Simulation summary

Calculations on FeZrBr6 [C2/c] with r2SCAN+U+rVV10 shifted to the HSE06 gap yield a long-wavelength refractive index of 2.10, a high-frequency dielectric constant ε∞ of 4.42, a refractive index at 589 nm of 2.21, a birefringence in the long-wavelength limit of 0.047, a birefringence value (Δn) at λ = 589 nm of 0.062 and a Vd of 12. Calculations on La2NiO6Sc [P2_1/c, no. 14] with r2SCAN+U shifted to the HSE06 gap yield a long-wavelength refractive index of 2.23, a high-frequency dielectric constant ε∞ of 4.96, a refractive index at 589 nm of 2.34, a birefringence in the long-wavelength limit of 0.223, a birefringence value (Δn) at λ = 589 nm of 0.318 and a photon energy at which the direct absorption coefficient reaches 1 μm⁻¹ of 2.68 eV. With r2SCAN shifted to the HSE06 gap, we obtain for Na4P4O8N4H4·2H2O [C2/c] a long-wavelength refractive index of 1.56, a high-frequency dielectric constant ε∞ of 2.42, a refractive index at 589 nm of 1.57, a birefringence in the long-wavelength limit of 0.015, a birefringence value (Δn) at λ = 589 nm of 0.014 and a Vd of 71. Calculations on Ca2Na2S6U [C2/m, no. 12] with r2SCAN+rVV10 shifted to the HSE06 gap yield a long-wavelength refractive index of 2.26, a high-frequency dielectric constant ε∞ of 5.09, a refractive index at 589 nm of 2.44, a birefringence in the long-wavelength limit of 0.120, a birefringence value (Δn) at λ = 589 nm of 0.172 and a photon energy at which the direct absorption coefficient reaches 1 μm⁻¹ of 2.79 eV. With r2SCAN+rVV10 shifted to the HSE06 gap, we obtain for C10H7F2MnO2 [P-1, no. 2] a long-wavelength refractive index of 1.79, a high-frequency dielectric constant ε∞ of 3.22, a refractive index at 589 nm of 1.83, a birefringence in the long-wavelength limit of 0.110, a birefringence value (Δn) at λ = 589 nm of 0.119 and a Vd of 30. Calculations on C10H8HgI2N2S2 [C2/c, no. 15] with r2SCAN+rVV10 shifted to the HSE06 gap yield a long-wavelength refractive index of 1.93, a high-frequency dielectric constant ε∞ of 3.71, a refractive index at 589 nm of 2.00, a birefringence in the long-wavelength limit of 0.257, a birefringence value (Δn) at λ = 589 nm of 0.294 and a Vd of 17. With r2SCAN shifted to the HSE06 gap, we obtain for BiIn2O6Zn [R3, no. 146] a long-wavelength refractive index of 2.64, a high-frequency dielectric constant ε∞ of 6.94, a refractive index at 589 nm of 2.18, a birefringence in the long-wavelength limit of 0.344, a birefringence value (Δn) at λ = 589 nm of 0.382 and a photon energy at which the direct absorption coefficient reaches 1 μm⁻¹ of 1.15 eV. Calculations on CdCs4Pb2Zn [C2/m, no. 12] with r2SCAN shifted to the HSE06 gap+SOC yield a long-wavelength refractive index of 3.37, a high-frequency dielectric constant ε∞ of 11.4, a refractive index at 589 nm of 2.60, a birefringence in the long-wavelength limit of 0.830, a birefringence value (Δn) at λ = 589 nm of 0.467 and a photon energy at which the direct absorption coefficient reaches 1 μm⁻¹ of 0.87 eV. With r2SCAN shifted to the HSE06 gap, we obtain for BaSrYSbO6 [F-43m] a long-wavelength refractive index of 1.90, a high-frequency dielectric constant ε∞ of 3.60, a refractive index at 589 nm of 1.93, a Vd of 47, a photon energy at which the direct absorption coefficient reaches 1 μm⁻¹ of 6.29 eV and a calculated E_onset − Eg of 0.67 eV. With r2SCAN shifted to the HSE06 gap, we obtain for Sr2YBiO6 [C2/m] a long-wavelength refractive index of 1.97, a high-frequency dielectric constant ε∞ of 3.87, a refractive index at 589 nm of 2.02, a birefringence in the long-wavelength limit of 0.022, a birefringence value (Δn) at λ = 589 nm of 0.023 and a Vd of 26. In the lab, SnS (Pnma) shows an electronic permittivity of 19 (single crystal, along b, 300 K, oscillator fit to polarised far-infrared reflectivity). In the lab, SnS (orthorhombic) shows a refractive index of 3.6 (single crystal, infrared, extrapolated to zero wavelength, excluding lattice and free-carrier parts, infrared reflection). With r2SCAN+rVV10 shifted to the HSE06 gap, we obtain for SnS (tin(II) sulfide) [P-1, no. 2] a long-wavelength refractive index of 3.51, a high-frequency dielectric constant ε∞ of 12.3, a refractive index at 589 nm of 4.68, a birefringence in the long-wavelength limit of 0.338, a birefringence value (Δn) at λ = 589 nm of 0.676 and a photon energy at which the direct absorption coefficient reaches 1 μm⁻¹ of 1.63 eV. With r2SCAN shifted to the HSE06 gap, we obtain for AlH6La [R-3m, no. 166] a long-wavelength refractive index of 2.26, a high-frequency dielectric constant ε∞ of 5.12, a refractive index at 589 nm of 2.37, a birefringence in the long-wavelength limit of 0.039, a birefringence value (Δn) at λ = 589 nm of 0.037 and a Vd of 16.